Computed values

[HSE06] cubic Co2ZrEr (No. 225), (110) plane strained biaxially by +3%: calculated band gap = 0.00 eV
[GAM] triclinic InPdCl6 (No. 2) (remark: doubtful: the average over energy may be far from the value at the Fermi level itself, and can even change the other way): density of states within about 0.2 eV of the Fermi energy = 0.631 states/eV per atom
[PBEsol+DMFT] VS3 (P-1), +3% shear strain between [100] and [010]: maximum long-time d-shell magnetic moment in the paramagnetic phase = 1.017 μB, largest instantaneous d-electron local moment = 1.929 μB, m*/m_band = 3.178
[PBEsol] Ta5C4N (R-3m): density of states within about 0.2 eV of the Fermi energy = 0.305 states/eV per atom, Hill-averaged shear modulus GH = 210.4 GPa, Hill-averaged Young's modulus = 523.7 GPa, C11 = 623.1 GPa, C12 = 177.2 GPa, C13 = 230.3 GPa
[r2SCAN] tetragonal ZrCo2Si2 (No. 139), uniaxial strain ∥ [100]: -3%: cell parameter along the c axis = 9.675 Å, crystal density = 6.723 g cm⁻³, average nearest-neighbor distance = 2.335 Å, minimum distance from Co to its nearest neighbors = 2.204 Å, distance from cobalt to the furthest atom in its first coordination sphere = 2.233 Å, mean transverse normal strain = 0.858 %
[PBEsol] trigonal Al2TaZr3C2 (No. 164): crystal density = 6.807 g cm⁻³, average nearest-neighbor distance = 2.424 Å, unit-cell edge length a = 3.238 Å, cell parameter along the c axis = 28.62 Å, mean Ta-site bond distance (CN = 3) = 2.202 Å
[HSE06] D03 AlFe3, uniaxial strain ∥ [110]: +0.75%: calculated band gap = 0.00 eV [measured: unstrained AlFe3 (Fm-3m): band gap 0 eV (metallic, no gap)]
[CHGNet 0.3.0 (machine-learned potential)] tetragonal RuO2 (No. 136): atomic volume = 10.8 Å³ per atom [measured: volume 10.46 Å³/atom (diffraction)]